DFT results

According to RPBE, a La2PdAu(210) slab (P2_1/m) has an E_ads(N) from RPBE of -1.11 eV. At the r2SCAN+rVV10 level, lead diselenide (I4/mcm) shows an atomic volume of 27 Å³ per atom. At the VASP (PBEsol with hybrid band edges) level, a GaAs–GaP alloy (15% GaP) with germanium and tellurium doping levels of 10^20.2 and 10^18.8 cm⁻³, respectively, grown at 1000 °C (anion share 0, hydrogen pressure 10^−1 bar) and post-annealed at 475 °C shows a log₁₀ of the free-hole density n_h in cm⁻³ of 19.20, a log₁₀(solubility/cm⁻³) of 20.35 and a solute supersaturation Δμ of -0.0392 eV. At the HSE06 level, KCu3S2 (P-3m1) shows a computed bandgap energy of 2.4 eV. In experiments on KCu3S2 (C2/m), the band gap is 1.46 eV (powder, UV-vis absorption). At the r2SCAN+D4 level, the (0001) surface of YI3 (R-3) shows an E_vac − E_VBM of 6.8 eV. At the PBE level, a WIr(112) slab (P4/mmm) shows a work function Φ of 4.3 eV. At the the study of a defect (r2SCAN, against HSE06's band edges) level, interstitial H in PdSeO4 (C2/c) shows a defect formation enthalpy at mid-gap E_F under the growth conditions most favourable to the defect of 1.28 eV. At the Quantum ESPRESSO (PBE, equivalent core) level, the F–Si–Si–Br surface dimer under +1.5% strain shows a Si 2p core-level shift of the right atom of 0.51 eV. At the r2SCAN level, Ti5SbTe2 (I4/mcm) shows a mass density of 6.90 g cm⁻³, a decomposition energy (negative if stable) of 171 meV/atom, an atomization energy per atom of 4.29 eV/atom and a density of states at the Fermi level of 0.80 per eV per atom. At the r2SCAN+rVV10 level, Ba2Bi2O5 (Pmn2_1) shows a computed bandgap energy of 0.0 eV. At the r2SCAN+rVV10 level, Ag3NbTe4 (P-43m) shows a mass density of 6.05 g cm⁻³, a decomposition energy (negative if stable) of 9 meV/atom and an atomization energy per atom of 3.54 eV/atom. At the PBE bands matched to HSE06, with golden-rule ionisation and PBE phonon scattering in an energy-diffusion equation level, 0.95 µm of GaInP2, doped to 3e16 cm⁻³ shows a field at which a hole creates 10⁴ electron–hole pairs per centimetre travelled of 0.511 MV/cm. According to PBE, an α-lanthanum(10-10) slab has an E_surf of 0.7 J m-2. According to r2SCAN, Rh2S3 (Pbcn) has a computed minimum direct band gap of 0.46 eV. As measured, it has a band gap of 0.8 eV (300 K, thermal activation). At the r2SCAN level, the point defect H(i) in antifluorite diberyllium boride shows a binding energy of a single interstitial H atom of -0.28 eV, a relaxation volume of one H interstitial of 2.5 Å^3 and a ΔM_tot of the cell on adding one H atom of 0.00 μ_B. At the r2SCAN level, Na3B7O12 (I-43d) shows a mass density of 2.28 g cm⁻³ and an atomization energy per atom of 6.14 eV/atom. When (Na2O)0.30(B2O3)0.70 (alloy, amorphous) is measured, the density is 2.34 g/cm³ (annealed glass, batch composition, Archimedes in kerosene).